compound & space group & system & theory & remark & result & lab value \\
\hline
AlCr$_2$B$_2$ & Cmmm, #65 & vanadium atom occupying a chromium lattice site, 10% V substitution & PBEsol & - & average DOS within approximately ±0.4 eV of the Fermi level 0.610 states/eV per atom & - \\
CuFe$_2$Zr$_3$(110) & P4/mmm, #123 & 4.4 Å slab & PET-OMat-S (machine-learned potential) & - & specific surface energy 1.43 J/m2 & - \\
monoclinic Ba$_{2}$ThAg$_{2}$Se$_{5}$ (barium thorium silver selenide) & C2/m & substitutional Rb impurity at the Ba site, site fraction 1/6 & r2SCAN & doubtful & ΔE$_{sub}$ 2.92 eV & - \\
Sn$_2$Si$_5$C$_4$Ge$_3$ & P1, #1 & V$_{C}^{0}$ defect (site 4 of 4), periodic cell with 28 atoms & r2SCAN & - & maximum change in position of a host atom 0.657 Å & - \\
SrCaTi2N4 & P4mm & C substituting for N (site 3 of 3), 1 in 16 & r2SCAN & - & cell length c 7.629 Å; average nearest-neighbor distance at the 4-coordinate dopant site 2.059 Å; per-atom volume change ΔV/V$_0$ 0.514 % & - \\
beta-AuTi$_3$ & - & Ca$_{Ti}$ defect, 1/24 substitution & PBEsol & - & ΔE$_{sub}$ 2.33 eV & - \\
CoIr$_2$V & P4/mmm, #123 & v$_{Ir}^{0}$ defect, periodic cell with 32 atoms & r²SCAN+SOC & - & average DOS within approximately ±0.4 eV of the Fermi level 0.735 states/eV per atom & - \\
AlWNbTi & F$\bar{4}$3m, #216 & Ti$_{W}^{0}$ defect, 32-site supercell, all Δμ = 0 relative to the elemental phases & LDA & doubtful: it includes the strain energy of another functional's geometry & energy of formation 0.31 eV & - \\
ZnInLaSe$_3$ & P2$_1$/m, #11 & - & HSE06 & - & electron effective mass m* 0.30 m_e & - \\
BiBaK$_2$H & P2/m, #10 & Rb$_{Ba}$ defect, 1/6 substitution & HSE06 & - & computed largest eigenvalue gap in the neighborhood of the Fermi level 1.148 eV; computed highest occupied to lowest unoccupied eigenvalue gap 0.000 eV & - \\
Al$_2$RhTa & P4/mmm, #123 & Hf$_{Ta}$ defect, 1/8 substitution & HSE12 & - & average DOS within approximately ±0.4 eV of the Fermi level 0.213 states/eV per atom & - \\
vanadium diselenide (VSe$_2$) & - & freestanding sheet & r2SCAN & - & IP 5.93 eV & - \\
Sb6S4Te5 & Cm & - & PET-MAD-S 1.6+D3(BJ) (machine-learned potential) & without LO-TO splitting & highest phonon wavenumber at q = 0 (without LO–TO splitting) 290 cm-1 & - \\
PbK$_2$SeTe(010) & P2$_1$/m, #11 & 9.0 Å slab & PBEsol+D3 & doubtful: it includes the strain energy of another functional's geometry & specific surface energy 0.25 J/m2 & - \\
Au$_5$La & P6/mmm, #191 & Zn$_{Au}$ defect (6-fold site), 10% Zn substitution & LDA & - & average DOS within approximately ±0.4 eV of the Fermi level 0.572 states/eV per atom & - \\
Cu$_5$Ag$_3$ & Cmmm, #65 & - & PBEsol+D3(BJ) & - & average DOS within approximately ±0.4 eV of the Fermi level 0.275 states/eV per atom & - \\
HfZr2TiN4 & P3m1 & (11-20) surface, 4.6 Å film & HSE06 & doubtful: it includes the strain energy of another functional's geometry & specific surface energy 2.54 J/m2 & - \\
Mo$_3$Ta$_2$(110) & P4/mmm, #123 & 4.5 Å slab & PET-OMAD-S (machine-learned potential) & - & specific surface energy 2.86 J/m2 & - \\
WMoV$_9$ & Cm, #8 & - & PBEsol & - & average DOS within approximately ±0.4 eV of the Fermi level 1.366 states/eV per atom; V$_9$Mo$_2$–V$_9$W$_2$ mixing energy (C2/m endmembers as reference) 0.838 meV/atom & - \\
GeSeTe & C2/m, #12 & - & r²SCAN+D3(BJ)+SOC & - & average DOS within approximately ±0.2 eV of the Fermi level 0.343 states/eV per atom & - \\
MoVTe4 & Cm & sheet, 1 layer & mBEEF & doubtful: it includes the strain energy of another functional's geometry & E$_f$ -0.31 eV per atom & - \\
GaIn$_7$AsSb$_7$ & Cm, #8 & P$_{Sb}$ defect (site 1 of 7), 1/21 substitution & SG4 & doubtful: it includes the strain energy of another functional's geometry & ΔE$_{sub}$ -0.16 eV & - \\
YPo & Fm-3m & - & PBEsol & - & average DOS within approximately ±0.4 eV of the Fermi level 0.673 states/eV per atom & - \\
BaTiS4 & C2/c & - & PBEsol & - & E$_f$ -1.36 eV per atom & - \\
Sn$_3$Ti$_2$Se$_{10}$ & C2/m, #12 & freestanding sheet, layer count 1 & r²SCAN+D3(BJ) & - & cleavage energy E$_{cl}$ 0.32 J/m2 & - \\
WPt8 & I4/mmm & (001) surface, 7.8 Å film & WC & doubtful: it includes the strain energy of another functional's geometry & specific surface energy 2.70 J/m2 & - \\
Cu$_2$SiS$_3$ & Cmc2$_1$, #36 & Br$_{S}$ defect (next to 3 Cu and 1 Si), 1/18 substitution & DSH & - & computed largest eigenvalue gap in the neighborhood of the Fermi level 1.297 eV; computed highest occupied to lowest unoccupied eigenvalue gap 1.297 eV; net magnetic moment of the simulation cell (spin only) 1 μB; largest atomic spin magnetic moment 0.185 μB & undoped Cu2SiS3 (Cc): band gap = 2.56 eV (powder) \\
AlAu$_3$Pd$_4$ & I4/mmm, #139 & Al$_{Au}^{0}$ defect (next to 4 Al and 8 Pd), periodic cell with 32 atoms & r2SCAN & - & average nearest-neighbor outward relaxation at the defect site -0.059 Å; maximum change in position of a host atom 0.142 Å & - \\
SnHgSe & Cmme, #67 & V$_{Sn}^{0}$ defect, 24-site supercell, all Δμ = 0 relative to the elemental phases & r²SCAN+rVV10 & - & energy of formation 0.84 eV & - \\
LaCo4B & P6/mmm & Ni substituting for Co (6-fold site), 4.17% Ni & PBEsol+DMFT & - & maximum long-time d-shell magnetic moment in the paramagnetic phase 1.139 μB; largest instantaneous d-shell magnetic moment 1.696 μB & - \\
Rh2AgSi & P4/mmm & - & PBEsol & - & average DOS within approximately ±0.4 eV of the Fermi level 0.486 states/eV per atom & - \\
Hg2ZnSeTe2 & Cm & (010) surface, 4.4 Å film & MS1 & - & IP 5.28 eV & - \\